First-principles data

## cubic Sc<sub>2</sub>O<sub>3</sub>, hydrogen at the oxygen position (H<sub>O</sub>)
HSE06 results
remark: this method missed its lab check on levels
emission linewidth at room temperature for hole capture by the 0 charge state: 0.64 eV

## vapor-phase conversion of MoCl<sub>5</sub> and AlI<sub>3</sub> into MoCl<sub>4</sub>I and AlClI<sub>2</sub> by exchange of ligands
ωB97X-D3(BJ) results
r_Mo–I (new bond in product 1): 2.54 Å
Mayer bond index for the Mo-I bond formed in the first product: 1.31
Hirshfeld partial charge on the Mo atom of the first product: 0.59 e

## gaseous GeEt4⁺, doublet, cation of: tetraethylgermane
ωB97X-D3(BJ) results
Ge Hirshfeld charge: 0.50 e
least positive Hirshfeld charge on one ethyl ligand: 0.06 e
most positive Hirshfeld charge on one ethyl ligand: 0.34 e
spin population (Hirshfeld) of the germanium atom: 0.17
lowest Hirshfeld spin population on one ethyl ligand: 0.05
highest Hirshfeld spin population on one ethyl ligand: 0.70

## gaseous GaMe(OtBu)⁻, singlet, anion of: (tert-butoxo)(methyl)gallium
ωB97X-D3(BJ) results
Ga Hirshfeld charge: -0.09 e
Hirshfeld partial charge on the methyl (Me) ligand: -0.38 e
net charge on the t-BuO group from Hirshfeld population analysis: -0.53 e

## gaseous Ag(acac), acac: acetylacetonato
PBE0-D3(BJ) results
total dipole moment: 1.22 D
orbital energy of the HOMO: -6.23 eV
calculated E<sub>gap</sub> (HOMO-LUMO): 4.06 eV
zero-point energy (ZPE): 293.2 kJ/mol
S°(298 K): 406 J/(mol K)
harmonic vibrational frequency of the most intense IR band: 1651 cm^-1

## amorphous In-Ga-Zn oxide (In:Ga:Zn = 2:1:1), Ga atom (bonded to 4 O; 3.65 Å from the defect) at an O vacancy holding one H (charge +1; as H on metal; the missing O was bonded to 3 In and 1 Ga; nearest metals In at 2.0 Å, Ga at 2.0 Å, In at 2.7 Å, In at 3.3 Å and Ga at 3.6 Å)
r2SCAN results
remark: not checked against measurements; a learned potential made the glass; without the cell's charged background, about 0.2 eV higher per unit of positive charge; with the core hole its sign may differ
initial-state Ga 1s core-level shift (CLS) from the mean Ga binding energy in the defect-free film: 0.49 eV
initial-state Ga 1s core-level shift (CLS) from the same atom's binding energy in the pristine structure: 0.25 eV

## a-Al<sub>2</sub>O<sub>3</sub> with OH coverage of 7.2 nm⁻², C atom (bonded to 3 H and C; C-C 1.49 Å) of intact adsorbed acetone, coverage = 0.90/nm2
HSE06 ΔSCF on r²SCAN+rVV10 geometries results
remark: not checked against measurements; one small patch, and a learned potential made the glass; the surface is metastable, as it has a lower form
core-level C 1s binding-energy shift (relative to C bonded to 3 H and C in gaseous acetone): 0.53 eV

## gas-phase reaction Mn(C5Me5)2 → Mn(C5Me5) + C5Me5
a collision-limit estimate on r²SCAN-D4//PBE0-D3(BJ) results
remark: not checked against measurements; the functionals disagree widely
log10 k<sub>∞</sub> (s⁻¹), upper bound, 200 °C: -11.3
log10 k<sub>∞</sub> (s⁻¹), upper bound, 300 °C: -5.4
log10 k<sub>∞</sub> (s⁻¹), upper bound, 400 °C: -1.3

## Al<sub>3</sub>O<sub>3</sub>N with an amorphous structure, reaction Al-N + H2O → Al-OH + H-N of one molecule with one Al-N bond, at one 1.87 Å bond picked for a low transition state, with the attacked Al bonded to 3 O and 1 N, and the leaving N to 4 Al at angles of 87°, 116° and 129° to the bond, at the transition state
r²SCAN+rVV10 results
remark: a learned potential made the glass; other bonds change too; the attacked bond doesn't fully break
Bader effective charge of the Al being attacked: 2.47 e
net atomic charge of the leaving N from Bader analysis: -2.19 e
QTAIM charge of the molecule's O atom: -1.42 e
transferred-H Bader charge: 0.50 e

## NbS [P-6m2]
PBEsol results
lattice parameter a: 3.266 Å
c: 3.285 Å
experiment: a = 3.35, c = 3.2 Å (diffraction)

## MgSiO<sub>3</sub> with an amorphous structure, reaction Si-O + NH3 → Si-NH2 + H-O of one molecule with one Si-O bond, at one 1.56 Å bond picked for a low transition state and for a low product, with the attacked Si bonded to 4 O, and the leaving O to 1 Si and 1 Mg at an angle of 135° to the bond
PBE0-D3(BJ) on r²SCAN+rVV10 geometries results
remark: barely checked against measurements; a learned potential made the glass; other bonds change too; probably about 0.2 eV too low, to judge by coupled cluster on molecules; the search is unsure in glasses with a metal; includes the molecule's move from another atom, where it may react more easily; the attacked bond doesn't fully break; a higher saddle may lie on the way
energy barrier relative to the most stable pre-reaction complex at the bond: 1.43 eV

## reaction Hf(N(CH3)2)(NH)* → Hf(HN(CH3)2)N* on Hf/N-terminated HfN(100)
RPBE//rev-vdW-DF2 results
remark: the program warned about an electronic state
E<sub>a</sub> from the adsorbed reactant: 1.57 eV